Calculated properties

DFT-PBEsol predicts that antifluorite rubidium monoxide has a volume of 24.9 Å³ per atom. Experimentally, it has a volume of 25.52 Å³/atom (diffraction).

MACE-MPA-0 (machine-learned potential) gives lithium antimonide (space group No. 225) (uniaxially strained by -2.25% along [111]) a volume of 17.2 Å³ per atom. As measured, unstrained Li3Sb (Fm-3m) has a volume of 17.64 Å³/atom (diffraction).

DFT-PBE gives D019 SnTi$_{3}$ a volume of 18.3 Å³ per atom.

DFT (LDA) gives indium(I) iodide (space group No. 63) (at 3 GPa) a volume of 30.0 Å³ per atom. In experiments on InI (Cmcm) at ambient pressure, the volume is 37.35 Å³/atom (diffraction).

DFT (r2SCAN) gives the lanthanum rhodium silicide LaRhSi$_{3}$ (space group No. 107) a volume of 18.0 Å³ per atom.

DFT (LDA) gives kotulskite (palladium monotelluride) (space group No. 194) (biaxially strained by -0.75% in the (0001) plane) a volume of 20.3 Å³ per atom. When unstrained PdTe (P63/mmc) is measured, the volume is 21.17 Å³/atom (diffraction).

vdW-DF-cx predicts that AlB2-type hafnium diboride (space group No. 191) has a volume of 9.8 Å³ per atom. As measured, it has a volume of 9.90 Å³/atom (diffraction).

DFT-PBE predicts that the zirconium tantalum carbide ZrTaC$_{2}$ (space group No. 123) has a volume of 12.0 Å³ per atom.

PET-OMAD-S (machine-learned potential) predicts that AlBP2 (space group P-4m2) (at 5 GPa) has a volume of 15.0 Å³ per atom.

DFT-PBEsol predicts that zinc-blende aluminum arsenide (uniaxially strained by +1.6% along [001]) has a volume of 23.0 Å³ per atom. In experiments on unstrained AlAs (F-43m), the volume is 22.67 Å³/atom (diffraction).

PET-OMat-S (machine-learned potential) gives B$_{2}$NP (space group No. 156) (at 3 GPa) a volume of 8.7 Å³ per atom.

bond-order (force field) predicts that wurtzite ZnTe (space group P63mc) (+2.4% uniaxial strain along [0001]) has a volume of 27.7 Å³ per atom. In the lab, unstrained ZnTe (P63mc) shows a volume of 27.59 Å³/atom (diffraction).